Calculated properties

With HSE06@PBE, we obtain for ordered Hf0.5Zr0.5O2 [Pmmn, No. 59] (+1.6% biaxial strain in the (001) plane) a theoretical minimum direct energy gap of 6.056 eV.
Calculations on Co3Zn2O8 [P63mc] (+1% biaxial strain in the (0001) plane) with HSE03 yield a max. atomic spin moment ms of 0.825 μB.
Calculations on SnSi5 [P21/m] with r²SCAN yield a hole conductivity effective mass (directional harmonic mean) of 0.242 m_e.
Measurements on MnSi (P213) find a saturation moment per atom of 0.2 μB (cubic B20, single crystal, SQUID magnetometry). Calculations on B20 MnSi [P213] with HSE yield a net magnetic moment μ of 0.51 μB/atom.
Calculations on HfSO5 [Pnma, No. 62] with GGA-PBE yield a volume of 16.2 Å^3/atom.
With MACE-MPA-0 (machine-learned potential), we obtain for Y6ZnInC2 [P4/mmm] a formation enthalpy of -0.43 eV atom⁻¹.
Calculations on CuSn3O4 [P4mm] (-0.5% biaxial strain in the (001) plane) with rev-vdW-DF2 yield an out-of-plane strain ε⊥ for the (001) orientation of 0.581 %.
With GGA-PBEsol, we obtain for K4ZnP2 [R-3m, No. 166] (+3% biaxial strain in the (0001) plane) (remark: doubtful) a mean high-frequency relative permittivity of 4.777.
Calculations on WNb3Se7Te [P3m1] (-1.5% biaxial strain in the (0001) plane) with r²SCAN+D3(BJ) yield an out-of-plane strain ε⊥ for the (0001) orientation of 0.540 %.
With MACE-MPA-0 (machine-learned potential), we obtain for Cs3NbO8 [I-42m, No. 121] a formation enthalpy of -1.54 eV atom⁻¹.
Calculations on Sr2CrSnO6 [Fm-3m] with LDA+U (remark: doubtful: the smearing may have much effect on the result) yield a spin polarisation of the electronic states near the Fermi level of 79.04 %.
Calculations on HfTiCoSi2 [I-4m2, No. 119] with PET-OMat-S (machine-learned potential) yield a min. optical phonon freq. at Γ (imag. as negative) of 107.6 cm-1.
Measurements on Ga0.5Al0.5N (alloy, P63mc) find an electronic permittivity of 4.4 (film, in the basal plane, infrared ellipsometry). With GGA-PBEsol, we obtain for ordered Ga0.5Al0.5N [R-3m, No. 166] (-2% biaxial strain in the (0001) plane) a min. optical phonon freq. at Γ (imag. as negative) of 209.0 cm-1, a mean high-frequency relative permittivity of 6.121, a directionally averaged long-wavelength refractive index of 2.474 and a refractive index difference ne − no of 0.054.
With GGA-PBE, we obtain for Ga2Al3P5 [I-4m2] (at 3 GPa) a ΔV/V0 of -3.406 %.
With GGA-PBE, we obtain for NbAlB4 [Pmmm, No. 47] (-1.2% biaxial strain in the (100) plane) a volume of 8.7 Å^3/atom.
With MACE-MPA-0 (machine-learned potential), we obtain for TmSc [P-6m2, No. 187] a single-crystal elastic constant C44 of 29.89 GPa, a Poisson's ratio (Voigt–Reuss–Hill average) of 0.238, a longitudinal wave speed cL in a polycrystal of 3.534 km/s, a polycrystalline transverse sound velocity of 2.071 km/s and a θD from the mean sound velocity of 227.0 K.
Calculations on MgV2O6 [C2/m, No. 12] with WC yield a hole conductivity effective mass (directional harmonic mean) of 3.131 m_e.
Calculations on ordered Cd0.5Mg0.5S0.5Se0.5 [P3m1, No. 156] with HSE06@PBE yield a theoretical minimum direct energy gap of 2.650 eV.
Calculations on RbK2Mn2F7 [I4/mmm, No. 139] (+1.5% biaxial strain in the (001) plane) with vdW-DF (remark: not the ground state; doubtful) yield a hole conductivity effective mass (directional harmonic mean) of 7.369 m_e.
Calculations on PbCaHf2O6 [I-42m, No. 121] with optB86b-vdW yield a theoretical minimum direct energy gap of 3.430 eV.
With PW91+SOC, we obtain for rutile WO2 a DOS within ~0.2 eV of EF of 0.255 states/eV per atom.
With revTPSS, we obtain for SrFeCO2 [P4/mmm, No. 123] a net magnetic moment μ of 0.34 μB/atom.
With PET-OMAD-S+D3(BJ) (machine-learned potential), we obtain for B2Al2P3As [Amm2, No. 38] a volume of 15.8 Å^3/atom.
With GGA-PBE, we obtain for ZrSi4C5 [I-4, No. 82] a theoretical Eg of 1.83 eV.